Calculated properties

Within r2SCAN, Heusler AlNbNi2 is found to have a mean atomic volume of 13 Å^3/atom.
Within r2SCAN, Li2CePt2As2 (space group R-3m) is found to have a mean atomic volume of 18 Å^3/atom.
Rh4U3Ge4 (space group Cm) was studied in r2SCAN, where its mean atomic volume equals 20 Å^3/atom.
AlO2H (space group Pmn21) was studied in r2SCAN, where its mean atomic volume equals 7 Å^3/atom. Experimentally, AlO2H (Pmn21) has a volume of 7.05 Å³/atom (diffraction).
CrSb3O6 (space group Ima2) was studied in r2SCAN+U, where its mean atomic volume equals 17 Å^3/atom.
CaAlH4(BH4) (space group P-42m) was studied in r2SCAN, where its mean atomic volume equals 12 Å^3/atom.
OsK2O4 (space group I4/mmm) was studied in PBE, where its mean atomic volume equals 15 Å^3/atom.
CsClF (space group I4/mcm) was studied in r2SCAN, where its mean atomic volume equals 29 Å^3/atom.
MoB2O6 (space group Pmn21) was studied in r2SCAN+U, where its mean atomic volume equals 12 Å^3/atom.
Within r2SCAN+D4, Cl2·H2O (space group P2/c) is found to have a mean atomic volume of 15 Å^3/atom.
Na2NiCl6 (space group Fm-3m) was studied in PBE, where its mean atomic volume equals 24 Å^3/atom.
Al2TlCsO4 (space group Pmc21) was studied in r2SCAN, where its mean atomic volume equals 16 Å^3/atom.